DFT results

| crystal | space group | system | experiment | functional | remark | result |
|---|---|---|---|---|---|---|
| Cu2PF | P-4m2 | - | - | vdW-DF-cx | doubtful: it relaxed to a cell whose proportions differ from the given one's by over 8% | density of electronic states g(E) within roughly 0.2 eV on either side of the Fermi level 0.251 states/eV per atom; mean Fermi speed 6.466 10⁵ m/s; C$_{11}$ 81.05 GPa; C$_{12}$ 54.58 GPa; C$_{13}$ 93.52 GPa; C$_{33}$ 249.0 GPa |
| matlockite-type BaFBr | P4/nmm, no. 129 | - | density 4.96 g/cm³ (tetragonal), a = 4.503, c = 7.435 Å (PbFCl type) | DFT-PBEsol | - | theoretical density 5.355 g/cm³; ⟨d$_{NN}$⟩ 2.882 Å; unit cell dimension a 4.455 Å; lattice parameter c 7.381 Å; avg. NN distance at the Br site (9 neighbors) 3.390 Å |
| Ge1 Si5 | P3m1, no. 156 | - | - | DFT (LDA) | - | computed bandgap energy 0.41 eV |
| KMgNiO6I | P312 | +3.6% biaxial strain in the (0001) plane, other dimensions held | - | DFT (r2SCAN) | - | ⟨d$_{NN}$⟩ 2.055 Å; minimum first-shell coordination distance d$_{min}$ of O 1.911 Å; largest O–ligand distance in the first coordination shell 2.132 Å |
| HfSn3O8 | C222 | on the lattice of HfTi3O8 | - | DFT-PBEsol | - | lowest zone-center optical phonon frequency (negative if imaginary) -150.8 cm⁻¹; relative permittivity ε$_{r}$ (electronic contribution, averaged over directions) 3.837; polarization-averaged long-wavelength refractive index 1.959 |
| Li2VCrO4 | C2/m | +3% uniaxial strain along [001] | - | hybrid DFT (HSE06) | - | magnetic moment per atom 0.00 μB/atom |
| Ag2 In1 Sn1 | P3m1, no. 156 | biaxially strained by -0.8% in the (0001) plane | - | PET-MAD-S 1.6 (machine-learned potential) | - | volume per atom 21.6 Å³/atom |
| rock-salt lead(II) telluride | - | - | band gap 0.3 eV (rock-salt) | hybrid DFT (HSE06) | - | computed bandgap energy 1.08 eV |
| zinc-blende aluminium phosphide | - | biaxially strained by +1.6% in the (111) plane | - | DFT-PBEsol | - | volume per atom 21.0 Å³/atom |
| Ge1 S1 Se1 | - | two-dimensional structure | - | SevenNet-l3i5 (machine-learned potential) | - | formation energy from the elements -0.17 eV atom⁻¹ |
| Ge1 O1 P2 Si1 | Cc, no. 9 | - | - | DFT-PBEsol | - | CBM effective mass 0.39 m_e |
| Ba1 F2 Hf1 O2 | R3m, no. 160 | at 4.5 GPa | - | HSE06@PBE | - | computed bandgap energy 6.48 eV |
| high quartz (silicon dioxide) | - | - | - | MACE-MPA-0 (machine-learned potential) | - | energy relative to the C2/c phase 9.93 meV atom⁻¹ |
| GaAlS3 | Cc | -0.75% biaxial strain in the (001) plane | - | DFT (r2SCAN) | - | CBM effective mass 0.38 m_e |
| Cd3 Hg2 S1 Se5 Zn1 | P3m1, no. 156 | - | - | PET-OMAD-S (machine-learned potential) | - | G$_{Hill}$ 14.98 GPa; Young's modulus (Voigt–Reuss–Hill average) 41.05 GPa; C$_{11}$ 69.97 GPa; C$_{12}$ 44.79 GPa; C$_{13}$ 38.61 GPa; C$_{33}$ 94.18 GPa |
| β-tin monoselenide | Cmcm, no. 63 | +2% biaxial (010) strain at constant perpendicular cell length | - | DFT (LDA) | - | lowest zone-center optical phonon frequency (negative if imaginary) -51.56 cm⁻¹ |
| WMoSe3Te | P3m1 | -2.25% uniaxial strain along [1-100] | - | PET-OMat-S+D3(BJ) (machine-learned potential) | - | volume per atom 20.7 Å³/atom |
| Co2 Li1 O4 | P2/m, no. 10 | uniaxial [010] strain of +1.5%, laterally clamped | - | DFT-PBE | - | ⟨d$_{NN}$⟩ 1.931 Å; minimum first-shell coordination distance d$_{min}$ of O 1.892 Å; largest O–ligand distance in the first coordination shell 2.164 Å |
| hexagonal indium(III) nitride | - | biaxially strained by -2% in the (10$\bar{1}$0) plane | InN (F-43m): highest zone-centre phonon 457 cm⁻¹ (film, Raman scattering) | PET-OMat-S (machine-learned potential) | without LO-TO splitting | highest Γ-point phonon frequency 556 cm⁻¹ |
| Cu1 Ge1 Mg2 O4 | Cm, no. 8 | - | - | DFT (r2SCAN) | doubtful: it includes the strain energy of another functional's geometry | formation energy from the elements -1.86 eV atom⁻¹ |
| Al2 Cu1 Ni1 | P4/mmm, no. 123 | - | - | MACE-MPA-0 (machine-learned potential) | - | C$_{44}$ 92.74 GPa; ν (Hill average) 0.345; longitudinal acoustic velocity (polycrystalline average) 6.061 km s⁻¹; S-wave velocity of the polycrystalline material 2.946 km s⁻¹; Θ$_{D}$ (elastic) 424.8 K |
| Co4BiB3O10 | Cm | - | - | PBE+U | - | volume per atom 11.2 Å³/atom |
| Al1 Ir1 Ru1 Ti1 | P4mm, no. 99 | at 3 GPa | - | DFT-PBEsol | - | computed bandgap energy 0.00 eV |
| D022 VPt3 | I4/mmm | - | volume 14.58 Å³/atom (diffraction) | CHGNet 0.3.0 (machine-learned potential) | - | volume per atom 15.0 Å³/atom |
| 2H-cuprous aluminate | - | biaxially strained by +2.4% in the (0001) plane | - | PBEsol+D3 | - | E$_{strained}$ − E$_{unstrained}$ 11.34 meV atom⁻¹; avg. in-plane stress (+ = tension) 7.470 GPa |
| Al2 As1 Ga2 Sb3 | R3m, no. 160 | uniaxial [0001] strain of -2.25%, laterally clamped | - | DFT (r2SCAN) | - | hole effective mass m$_{h}$* harmonically averaged over directions 0.146 m_e |
| InGaN2 | Cm | - | - | DFT-PBEsol | - | G$_{Hill}$ 73.76 GPa; Young's modulus (Voigt–Reuss–Hill average) 191.3 GPa |
| NbWS4 | P-6m2 | - | - | PBE+D3(BJ) | without LO-TO splitting | highest Γ-point phonon frequency 419 cm⁻¹ |
| CsFe2SiAs | I4mm | spins alternating (110) planes | - | DFT-PBEsol | - | volume per atom 21.8 Å³/atom |
| Cd2 Cl1 P1 | P3m1, no. 156 | - | - | DFT-PBEsol | without LO-TO splitting | highest Γ-point phonon frequency 298 cm⁻¹ |
| Ge1 La1 O8 Si1 Ta1 | I$\bar{4}$m2, no. 119 | biaxially strained by +1.5% in the (100) plane | - | DFT-PBE | doubtful | CBM effective mass 2.20 m_e |
| B3 Ga1 N2 Sb2 | Pmm2, no. 25 | - | - | rVV10 | - | volume per atom 16.0 Å³/atom |